First-principles data

formula & space group & system & measured & method & remark & highest-frequency Γ mode without LO–TO splitting [cm-1] \\
\hline
ordered W₀.₂₅Mo₀.₇₅N & P3̄m1 & - & - & PET-MAD-S 1.6 (machine-learned potential) & without LO-TO splitting & 533 \\
PtS2 & P-3m1 & -0.8% biaxial strain in the (0001) plane & PtS2 (P-3m1): highest zone-centre phonon = 343 cm⁻¹ (film, Raman) & PBE+D3(BJ) & without LO-TO splitting & 334 \\
Be2 I1 P1 & P3m1 & - & - & PBE+D3(BJ) & without LO-TO splitting & 687 \\
Br4 Cd3 F2 & I4/mmm & ε_biax = +2.4% in the (001) plane & - & GGA-PBEsol & without LO-TO splitting & 488 \\